DFT results

Q: What does PBEsol give for Pt2YGe2 (P4/nmm, tetragonal) (pressurized to 9 GPa)?
A: The a is 3.985 Å, the unit-cell parameter c is 10.73 Å, the ρ_calc is 12.17 g cm⁻³, the mean NN distance is 2.544 Å, the minimum first-shell distance around Y is 3.012 Å and the distance from yttrium to the furthest atom in its first coordination sphere is 3.429 Å.

Q: What does PBEsol give for GaIn5P6 (P3m1, trigonal)?
A: The volume is 24.5 Å³ per atom.

Task: estimate the LAK result for SnC2N2Se2 (P-1, triclinic) (in the SnC2N2S2 lattice).
Answer: calculated lowest direct bandgap 2.472 eV

Task: estimate the PBEsol result for Al7PSb6 (I-4m2, tetragonal).
Answer: volume 27.9 Å³ per atom

Q: What does r2SCAN give for Ta6HfP4 (P-6m2, hexagonal)?
A: The ρ_calc is 13.00 g cm⁻³, the mean NN distance is 2.558 Å, the a is 7.806 Å, the unit-cell parameter c is 3.360 Å and the mean radius of the first coordination shell around the tantalum site is 2.737 Å.

Task: estimate the PET-OMat-S (machine-learned potential) result for Ag2USi2 (I4/mmm, tetragonal).
Answer: heat of formation -0.10 eV atom⁻¹

Task: estimate the M06-SX result for MgSr2H6 (P-3m1, trigonal).
Answer: calculated Eg 4.24 eV

Q: What does r2SCAN give for ordered Mg0.5Zn0.5MoN2 (P-3m1, trigonal)?
A: The volume is 9.9 Å³ per atom.

Q: What does rSCAN give for CuHS (Aem2)?
A: The conduction-band effective mass is 0.25 m_0.

Task: estimate the MACE-MPA-0 (machine-learned potential) result for Mn4MgS3Se2 (R3m, rhombohedral) (remark: not the ground state).
Answer: frequency of the lowest Γ-point optical mode (negative values denote imaginary frequencies) 27.31 cm-1

Q: What does HSE06 give for NbAg3Se3Te (R3m, rhombohedral)?
A: The ρ_calc is 5.141 g cm⁻³, the mean NN distance is 2.547 Å, the a is 9.088 Å, the unit-cell parameter c is 10.58 Å and the mean Ag-site bond distance (CN = 6) is 2.836 Å.

Q: What does CHGNet 0.3.0 (machine-learned potential) give for Gd2C (R-3m, rhombohedral)?
A: The volume is 24.5 Å³ per atom.

Task: estimate the PET-OMAD-S (machine-learned potential) result for Sn2Cd2SeTe3 (R-3m).
Answer: bulk modulus K 50 GPa

Q: What does LDA give for Ni3Te4 (C2/m, monoclinic)?
A: The volume is 19.5 Å³ per atom.

Q: What does MACE-MPA-0 (machine-learned potential) give for CuIr6Ti5 (Immm, orthorhombic)?
A: The Voigt–Reuss–Hill shear modulus is 85.92 GPa, the Young's modulus (Voigt–Reuss–Hill average) is 229.3 GPa, the Poisson's ratio from the Hill-averaged bulk and shear moduli is 0.335, the polycrystalline longitudinal elastic wave velocity vl is 5.021 km/s, the transverse sound velocity vt of the polycrystalline aggregate is 2.503 km/s and the Debye temperature ΘD from the average sound velocity is 341.4 K.

Task: estimate the SG4 result for chalcopyrite GaAgS2 (I-42d, tetragonal) (-0.8% (100) biaxial strain).
Answer: directional harmonic mean hole mass ⟨1/mh*⟩⁻¹ 0.411 m_0

In experiments on unstrained CdSnO3 (ilmenite, R-3), the band gap is 3.07 eV.
Task: estimate the HSE06 result for ilmenite CdSnO3 (R-3) (-2.4% uniaxial strain along [1-100]).
Answer: calculated Eg 2.86 eV

Q: What does vdW-DF-C09 give for Mn3NbHf2 (R-3m, rhombohedral)?
A: The calculated Eg is 0.00 eV.

Task: estimate the LDA result for CuPb2O2Cl2 (I4/mmm, tetragonal).
Answer: heat of formation -1.29 eV atom⁻¹

Q: What does PBEsol give for Pd2Ta3 (I4/mmm, tetragonal) (+3% (100) biaxial strain)?
A: The volume is 16.6 Å³ per atom.

Experiment gives NbYO4 (C2/c) at ambient pressure a volume of 12.36 Å³/atom (diffraction).
Q: What does HSE06 give for tetragonal NbYO4 (pressurized to 3 GPa)?
A: The volume is 12.0 Å³ per atom.

Q: What does r2SCAN give for Cu2LuLaO5 (Cm, monoclinic)?
A: The N(E) within ~0.2 eV of EF is 0.290 states/eV per atom.

Q: What does LAK give for CoTa2B2 (Immm, orthorhombic)?
A: The calculated Eg is 0.00 eV.

Task: estimate the MACE-MPA-0 (machine-learned potential) result for TiHgCu2Se2Te2 (C2, monoclinic) (remark: without LO-TO splitting).
Answer: ω_max(Γ) 269 cm-1

Q: What does PBEsol give for BaSrSn2Cl12 (R-3m)?
A: The conduction-band effective mass is 0.40 m_0.

Q: What does r2SCAN+D3(BJ) give for Ga3Nb2Ti (Cmmm, orthorhombic)?
A: The N(E) within ~0.2 eV of EF is 0.400 states/eV per atom.

Q: What does rVV10 give for C8H6P2O2Te4 (P-1) (at 1.5 GPa)?
A: The N(E) within ~0.4 eV of EF is 0.120 states/eV per atom.

Task: estimate the PBEsol result for BiFeCu (P4/nmm, tetragonal).
Answer: volume 16.8 Å³ per atom

Task: estimate the mBEEF result for TaFeSr2O6 (P4/mmm, tetragonal).
Answer: heat of formation -2.86 eV atom⁻¹

Q: What does r2SCAN give for ordered InP0.5Sb0.5 (P-4m2, tetragonal) (pressurized to 6 GPa)?
A: The N(E) within ~0.2 eV of EF is 0.347 states/eV per atom and the average Fermi velocity is 10.76 10⁵ m/s.

Task: estimate the SevenNet-0 (machine-learned potential) result for Mg2Sb2O7 (C2/m, monoclinic).
Answer: Voigt–Reuss–Hill shear modulus 33.03 GPa, Young's modulus (Voigt–Reuss–Hill average) 87.44 GPa, Poisson's ratio from the Hill-averaged bulk and shear moduli 0.324, polycrystalline longitudinal elastic wave velocity vl 5.444 km/s, transverse sound velocity vt of the polycrystalline aggregate 2.780 km/s and Debye temperature ΘD from the average sound velocity 382.2 K

Task: estimate the r2SCAN result for HfZr2N (Immm) (+1.5% biaxial strain in the (001) plane).
Answer: a 3.403 Å, lattice parameter b 4.435 Å, unit-cell parameter c 9.787 Å, ρ_calc 8.431 g cm⁻³, mean NN distance 2.248 Å and minimum first-shell distance around Zr 2.278 Å